Computed values

Sn₂Pt₂S₇Se (space group Pm, No. 6); DFT-LDA; theoretical max. energy gap near EF 0.794 eV; theoretical HOMO-LUMO energy gap ΔEHL 0.794 eV
Pb₂Ti₄O₉F₂ (space group C2/m, No. 12), neutral vacant Ti site (next to 1 F and 5 O), 34-atom simulation cell; HISS (remark: doubtful); theoretical max. energy gap near EF 1.227 eV; vs measured: undoped Pb2Ti4O9F2 (C2/m): optical gap = 3.0 eV (at an unstated temperature, by diffuse reflectance spectroscopy)
Al₄GaP₃As₂ (space group Cm, No. 8), neutral As antisite on the P site (site 1 of 3), 30-atom simulation cell; HSE06 hybrid DFT; theoretical max. energy gap near EF 1.945 eV; theoretical HOMO-LUMO energy gap ΔEHL 1.945 eV
thortveitite-type In2Ge2O7 (space group C2/m), Mn substituting for Ge, 1 in 6; DD-PBE0; theoretical max. energy gap near EF 3.733 eV; theoretical HOMO-LUMO energy gap ΔEHL 3.733 eV; total magnetization of the cell 3 μB; highest spin moment of any atom 2.560 μB; vs measured: undoped In2Ge2O7 (C2/m): band gap = 4.43 eV
In₂GaAl₃P₆ (space group C2, No. 5), neutral vacant P site (next to 2 Al and 2 In), 36-atom simulation cell; r2SCAN meta-GGA (remark: doubtful: the moment doesn't fit the electron count, so bands are partly filled on this k-mesh); theoretical max. energy gap near EF 0.720 eV; theoretical HOMO-LUMO energy gap ΔEHL 0.000 eV
half-Heusler TiPtGe, Se atom occupying a Ti lattice site, 1/8 substitution; TASK; theoretical max. energy gap near EF 1.072 eV; theoretical HOMO-LUMO energy gap ΔEHL 1.072 eV
BaLa₂O₄ (space group Fd3̄m, No. 227), Sr atom occupying a Ba lattice site, 1/4 substitution; vdW-DF-cx; theoretical max. energy gap near EF 3.619 eV; theoretical HOMO-LUMO energy gap ΔEHL 3.619 eV
Cs2Au2SnS4 (space group Fddd), neutral Au vacancy, 36-atom cell; r2SCAN+D3(BJ)-ATM; theoretical max. energy gap near EF 2.387 eV; theoretical HOMO-LUMO energy gap ΔEHL 0.000 eV
Ba₂AuO₂I (space group R3̄m, No. 166), neutral I antisite on the Au site, 24-atom simulation cell; RS-DDH; theoretical max. energy gap near EF 4.237 eV; theoretical HOMO-LUMO energy gap ΔEHL 4.237 eV
Cd₂Hg₃Zn₂Te₇ (space group Cm, No. 8), neutral vacant Zn site (site 1 of 2), 42-atom simulation cell; HSE06 hybrid DFT (remark: doubtful: the run may have ended in a false, metastable or unconverged electronic or spin state); theoretical max. energy gap near EF 0.494 eV; theoretical HOMO-LUMO energy gap ΔEHL 0.000 eV
MgI₂ (magnesium diiodide) (space group P3m1, No. 156), Te atom occupying an I lattice site (site 3 of 6), 1/24 substitution; HSE06+D3(BJ); theoretical max. energy gap near EF 3.107 eV; theoretical HOMO-LUMO energy gap ΔEHL 0.000 eV; total magnetization of the cell 1 μB; highest spin moment of any atom 0.523 μB
CsLuTe₂ (space group R3̄m, No. 166); DD-r2SCANH; theoretical max. energy gap near EF 2.468 eV; theoretical HOMO-LUMO energy gap ΔEHL 2.468 eV
SrTa4O11 (space group P6322), Cu substituting for Ta (site 1 of 2), 1 in 8; DD-RSH-CAM; theoretical max. energy gap near EF 3.471 eV; theoretical HOMO-LUMO energy gap ΔEHL 2.443 eV
orthorhombic silicon(IV) sulfide, W atom occupying a Si lattice site, 1/16 substitution; HSEsol; theoretical max. energy gap near EF 1.531 eV; theoretical HOMO-LUMO energy gap ΔEHL 1.450 eV
Ge₇S₂Te₅ (space group Cm, No. 8); DD-RSH-CAM+SOC; theoretical max. energy gap near EF 0.598 eV; theoretical HOMO-LUMO energy gap ΔEHL 0.598 eV
Sc₆InN₇ (space group I4/mmm, No. 139), O atom occupying a N lattice site (site 2 of 4), 7.14% O substitution; HSE06 hybrid DFT; theoretical max. energy gap near EF 0.734 eV; theoretical HOMO-LUMO energy gap ΔEHL 0.000 eV
orthorhombic BeSiN2 (space group Pna21), Sb substituting for Be, 1 in 8; DD-r2SCANH; theoretical max. energy gap near EF 2.353 eV; theoretical HOMO-LUMO energy gap ΔEHL 1.776 eV; total magnetization of the cell 1 μB
Ta₂O₅ (ditantalum pentoxide) (space group Cmmm, No. 65), neutral O self-interstitial, 28-atom simulation cell; r2SCAN meta-GGA; theoretical max. energy gap near EF 2.678 eV; theoretical HOMO-LUMO energy gap ΔEHL 2.678 eV; vs measured: undoped Ta2O5 (phase not stated): band gap = 3.9 eV
SrHfO₃ (strontium hafnium oxide) (space group Cmcm, No. 63); HSE06 hybrid DFT; theoretical max. energy gap near EF 5.648 eV; theoretical HOMO-LUMO energy gap ΔEHL 5.648 eV; vs measured: SrHfO3 (cubic perovskite, Pm-3m): band gap = 6.1 eV
InAl₃PAs₃ (space group P3m1, No. 156), N atom occupying a P lattice site (next to 3 Al and 1 In), 1/6 substitution; M08-SO; theoretical max. energy gap near EF 2.913 eV; theoretical HOMO-LUMO energy gap ΔEHL 2.913 eV
double perovskite strontium aluminum niobate; ωB97X; theoretical max. energy gap near EF 9.672 eV; theoretical HOMO-LUMO energy gap ΔEHL 9.672 eV
Ca₃Gd₄O₉ (space group R3, No. 146); DSH; theoretical max. energy gap near EF 6.378 eV; theoretical HOMO-LUMO energy gap ΔEHL 6.378 eV; highest spin moment of any atom 6.979 μB
Cs₂CdS₂ (space group Ibam, No. 72), Cu atom occupying a Cd lattice site, 1/6 substitution; HSE12; theoretical max. energy gap near EF 2.058 eV; theoretical HOMO-LUMO energy gap ΔEHL 2.058 eV; total magnetization of the cell 1 μB; highest spin moment of any atom 0.578 μB
ScTaO₄ (scandium orthotantalate) (space group Pmn2₁, No. 31); HSE06 hybrid DFT; theoretical max. energy gap near EF 5.820 eV; theoretical HOMO-LUMO energy gap ΔEHL 5.820 eV
orthorhombic magnesium germanium nitride (space group Pna2₁, No. 33), Sn atom occupying a Ge lattice site, 1/8 substitution; r2SCAN meta-GGA; theoretical max. energy gap near EF 3.018 eV; theoretical HOMO-LUMO energy gap ΔEHL 3.018 eV; vs measured: MgGeN2 (Pna21): band gap = 4.28 eV (film, optical transmittance)
HfTiPtS₆ (space group P3m1, No. 156); HSE06+D3(BJ); theoretical max. energy gap near EF 0.620 eV; theoretical HOMO-LUMO energy gap ΔEHL 0.620 eV
LiNbO3-type lithium metatantalate, Ru atom occupying a Li lattice site, 1/8 substitution; HSE06 hybrid DFT; theoretical max. energy gap near EF 3.092 eV; theoretical HOMO-LUMO energy gap ΔEHL 0.000 eV; vs measured: undoped LiTaO3 (R3c): band gap = 4.5 eV (UV absorption edge)
BiSF (space group P6₃mc, No. 186); SCAN; theoretical max. energy gap near EF 1.874 eV; theoretical HOMO-LUMO energy gap ΔEHL 1.874 eV
Li₂AgBiCl₆ (space group R3, No. 146); HISS; theoretical max. energy gap near EF 4.829 eV; theoretical HOMO-LUMO energy gap ΔEHL 4.829 eV
smirnite (Bi₂TeO₅); optPBE-vdW; theoretical max. energy gap near EF 2.294 eV; theoretical HOMO-LUMO energy gap ΔEHL 2.294 eV; vs measured: band gap = 3.21 eV
Pb8Se3Te5 (space group P-4m2); rVV10; theoretical max. energy gap near EF 0.295 eV; theoretical HOMO-LUMO energy gap ΔEHL 0.295 eV
ilmenite zinc tin trioxide, Na atom occupying a Zn lattice site, 1/8 substitution; HSE06 hybrid DFT; theoretical max. energy gap near EF 3.188 eV; theoretical HOMO-LUMO energy gap ΔEHL 0.000 eV; total magnetization of the cell 1 μB; highest spin moment of any atom 0.104 μB; vs measured: undoped ZnSnO3 (R-3): optical gap = 3.7 eV (at an unstated temperature, by optical absorption)